Computed values

Task: estimate the DFT (r2SCAN) result for In3AsP2 (Cc).
Answer: volume 26.6 Å³ per atom

Task: estimate the r2SCAN+rVV10 result for BeIn2S4 (I-42m, no. 121).
Answer: volume 22.4 Å³ per atom

Task: estimate the r2SCAN+rVV10 result for Rb2AgTaTe4 (Fddd, no. 70).
Answer: volume 37.9 Å³ per atom

Task: estimate the hybrid DFT (HSE06) result for CaFe3Ti4O12 (Im-3, no. 204).
Answer: volume 10.3 Å³ per atom

Q: What does DFT (r2SCAN) give for Fe6RhSi (P4/mmm)?
A: The volume is 12.1 Å³ per atom.

Experimentally, FeP3O9 (Cc) has a volume of 12.08 Å³/atom (diffraction).
Q: What does r2SCAN+U give for C-type FeP3O9?
A: The volume is 12.3 Å³ per atom.

Q: What does DFT (r2SCAN) give for V10Ga6C (P-31m, no. 162)?
A: The volume is 13.3 Å³ per atom.

Q: What does DFT (r2SCAN) give for BaTa2O6 (Cmcm)?
A: The volume is 13.7 Å³ per atom.